Calculated properties

| formula | space group | case | experiment | functional | remark | result |
|---|---|---|---|---|---|---|
| PtSn₂S₅Se | P3m1 | uniaxial strain ε = +0.5% along [0001] | - | HSE06@PBE | - | calculated direct band gap 2.009 eV |
| half-Heusler BiPdY | - | - | - | r2SCAN | - | cell volume per atom 24.9 A^3/atom |
| NbP | I41md | - | highest zone-centre phonon 389.2 cm⁻¹ (non-centrosymmetric body-centred tetragonal (NbAs type), single crystal, 300 K, polarized micro-Raman) | PBE | without LO-TO splitting | highest-frequency Γ mode without LO–TO splitting 386 cm-1 |
| NbTaSi₂ (niobium tantalum silicide) | Amm2 | - | - | PBE | - | theoretical density 8.522 g cm⁻³; average nearest-neighbor distance 2.663 angstrom; lattice constant a 7.993 angstrom; length of lattice vector b 3.260 angstrom; cell length c 4.935 angstrom; average of the 12 shortest interatomic distances from the Nb site 2.863 angstrom |